DFT results

Within DFT-PBEsol, Fe<sub>3</sub>Co<sub>2</sub>Cu<sub>7</sub> (P-4m2, No. 115) (P = 4 GPa) is found to have a mean atomic volume of 11.1 Å³/atom. AuO<sub>2</sub> (P4<sub>2</sub>/mnm, No. 136) was studied in r2SCAN+rVV10 (remark: doubtful: it includes the strain energy of another functional's geometry), where its relative total energy (Cmcm phase taken as zero) equals -155.7 meV per atom. HfZrO<sub>4</sub> (Pmmn, No. 59) was studied in r2SCAN+D3(BJ)-ATM, where its heat of formation equals -3.77 eV/atom. ZnSnN<sub>2</sub> (P-6m2, No. 187) was studied in PBE+D3(BJ), where its heat of formation equals 0.72 eV/atom. Within DFT-PBEsol, PtSi (P6<sub>3</sub>/mmc, No. 194) is found to have a near-Fermi-level density of states (DOS, window half-width ≈ 0.2 eV) of 0.353 states/eV per atom, a mean magnitude of the group velocity on the Fermi surface of 9.082 10⁵ m/s and a relative total energy (Pnma phase taken as zero) of 105.3 meV per atom. Within DFT-PBE, TiNbCu<sub>4</sub> (F-43m, No. 216) ((001) biaxial strain, ε = +1%) is found to have a near-Fermi-level density of states (DOS, window half-width ≈ 0.2 eV) of 1.674 states/eV per atom. Within DFT-PBE, FeIr<sub>2</sub>Ni<sub>4</sub>Ge (P4/mmm, No. 123) is found to have a near-Fermi-level density of states (DOS, window half-width ≈ 0.2 eV) of 0.808 states/eV per atom, a spin polarization around the Fermi energy of -16.84 %, a G<sub>VRH</sub> of 92.00 GPa, a modulus of elasticity (Hill average) of 241.8 GPa, a single-crystal elastic constant C11 of 381.2 GPa and a single-crystal elastic constant C12 of 117.2 GPa. Mn<sub>3</sub>RhN (Pm-3m, No. 221) was studied in DFT-PBE (remark: doubtful), where its near-Fermi-level density of states (DOS, window half-width ≈ 0.2 eV) equals 1.258 states/eV per atom. Within PET-OMat-S (machine-learned potential), Ca<sub>2</sub>ZnO<sub>3</sub> (Immm, No. 71) is found to have a mean atomic volume of 12.8 Å³/atom. Within PBE+D3(BJ), Sn<sub>4</sub>S<sub>3</sub>Se<sub>5</sub> (Cm, No. 8) ((100) biaxial strain, ε = -1%) is found to have a lattice parameter a of 24.87 Å, a length of lattice vector b of 3.741 Å, a c-axis lattice parameter of 6.467 Å, a density of 5.511 g/cm^3, an avg. NN distance r<sub>NN</sub> of 2.638 Å and a shortest bond length from Sn to its first coordination sphere of 2.586 Å. Within DFT-PBE, Ti<sub>3</sub>Bi (P6<sub>3</sub>/mmc, No. 194) ((0001) biaxial strain, ε = +1%) is found to have a lattice strain Δd/d<sub>0</sub> of the (0001) planes of -0.831 %. Within rVV10, Pb<sub>2</sub>Sb<sub>2</sub>O<sub>5</sub> (P-3m1, No. 164) is found to have a density of 7.949 g/cm^3, an avg. NN distance r<sub>NN</sub> of 2.444 Å, a lattice parameter a of 3.630 Å, a c-axis lattice parameter of 13.51 Å and a mean distance between the lead site and the 6 closest atoms of 2.611 Å. Within HSEsol, a two-dimensional structure of WTe<sub>2</sub> (in-plane ε<sub>xx</sub> = ε<sub>yy</sub> = +1%) is found to have a computed band gap of 1.52 eV. ZnSnO<sub>3</sub> (R3c, No. 161) (-3.6% biaxial strain parallel to (0001), zero out-of-plane strain) was studied in DFT-PBE, where its harmonic average of the effective mass of holes over crystal directions equals 1.763 m_0, its ΔE vs. the undeformed cell equals 44.78 meV per atom and its direction-averaged in-plane stress σ<sub>ip</sub> (positive for tension) equals -17.90 GPa. Within HSE06@PBE, AgLaW<sub>2</sub>Se<sub>8</sub> (I-4, No. 82) (remark: doubtful: the step to a band edge, which was taken from another method's bands, may not hold here) is found to have a computed band gap of 0.75 eV. Within DFT (LDA), Sn<sub>3</sub>GeO<sub>4</sub> (Cm, No. 8) is found to have a harmonic average of the effective mass of holes over crystal directions of 1.165 m_0. Within DFT-PBE, Cd3SeTe2 (P-3m1) (at 3 GPa) (remark: doubtful) is found to have a near-Fermi-level density of states (DOS, window half-width ≈ 0.2 eV) of 0.336 states/eV per atom. Within DFT-PBEsol, CaTe (P6<sub>3</sub>/mmc, No. 194) is found to have a mean atomic volume of 31.5 Å³/atom. Experimentally, CaTe (Fm-3m) has a volume of 31.93 Å³/atom (diffraction). Within DFT-PBEsol, a sheet of InS (on the lattice of InSe) is found to have an avg. NN distance r<sub>NN</sub> of 2.551 Å, a height difference Δz between the highest and lowest atoms of 4.986 Å and a mean distance between the sulfur site and the 3 closest atoms of 2.551 Å. TaSi<sub>7</sub>C<sub>8</sub> (R3m, No. 160) was studied in GFN1-xTB (tight binding), where its mean atomic volume equals 11.6 Å³/atom. TiTaGe2 (Pmm2) was studied in MACE-MPA-0 (machine-learned potential), where its G<sub>VRH</sub> equals 44.61 GPa, its modulus of elasticity (Hill average) equals 121.7 GPa, its Poisson's ratio (Voigt–Reuss–Hill average) equals 0.364, its polycrystalline longitudinal elastic wave velocity v<sub>l</sub> equals 4.691 km s⁻¹, its isotropic aggregate V<sub>S</sub> equals 2.169 km s⁻¹ and its elastic-constant Debye temperature T<sub>D</sub> equals 286.4 K. Within PBE+U, Rb<sub>3</sub>ErV<sub>2</sub>O<sub>8</sub> (P-3m1, No. 164) is found to have a heat of formation of -2.73 eV/atom. Within PET-OMAD-S (machine-learned potential), Ge<sub>3</sub>SiO<sub>8</sub> (P2, No. 3) ((100) biaxial strain, ε = -1.5%) is found to have a ΔE vs. the undeformed cell of 6.273 meV per atom and a direction-averaged in-plane stress σ<sub>ip</sub> (positive for tension) of -7.660 GPa. Within DFT-PBEsol, SiO2 (Fddd) (+0.5% biaxial strain in the (001) plane) is found to have a mean atomic volume of 13.9 Å³/atom. In the lab, unstrained SiO2 (P3221) shows a volume of 12.55 Å³/atom (diffraction). Within PBE+D2, B<sub>3</sub>N<sub>2</sub>Sb (C2/m, No. 12) (remark: doubtful: it includes the strain energy of another functional's geometry) is found to have a heat of formation of -0.28 eV/atom. PbSnO<sub>2</sub> (P4mm, No. 99) (-1% uniaxial deformation along [001]) was studied in HSE06@PBE, where its computed band gap equals 1.10 eV. Within DFT-PBEsol, Na<sub>6</sub>MnTe<sub>4</sub> (P6<sub>3</sub>mc, No. 186) (ferromagnetic order) is found to have a mean atomic volume of 29.8 Å³/atom. Experiment gives Na6MnTe4 (P63mc) a volume of 31.36 Å³/atom (diffraction). ScGa<sub>3</sub>Al<sub>2</sub>N<sub>6</sub> (P3m1, No. 156) (P = 4 GPa) was studied in DFT-PBE, where its lattice parameter a equals 3.206 Å, its c-axis lattice parameter equals 15.61 Å, its density equals 4.686 g/cm^3, its avg. NN distance r<sub>NN</sub> equals 1.936 Å, its shortest bond length from Ga to its first coordination sphere equals 1.950 Å and its longest Ga–neighbour distance in the first coordination sphere equals 1.975 Å. K<sub>2</sub>TaNbO<sub>6</sub> (R3m, No. 160) (+2.25% biaxial strain parallel to (0001), zero out-of-plane strain) was studied in PET-OMat-S (machine-learned potential), where its ΔE vs. the undeformed cell equals 11.20 meV per atom and its direction-averaged in-plane stress σ<sub>ip</sub> (positive for tension) equals 5.505 GPa. Within PET-OMat-S (machine-learned potential), NbTaW<sub>2</sub>Mo<sub>4</sub> (R-3m, No. 166) is found to have a mean atomic volume of 16.4 Å³/atom. AgCrO<sub>2</sub> (C2/m, No. 12) was studied in PBE+U, where its net magnetic moment μ equals 0.00 Bohr magnetons per atom. Within DFT-PBEsol, Cs<sub>2</sub>CuYCl<sub>6</sub> (Fm-3m, No. 225) is found to have a heat of formation of -1.88 eV/atom.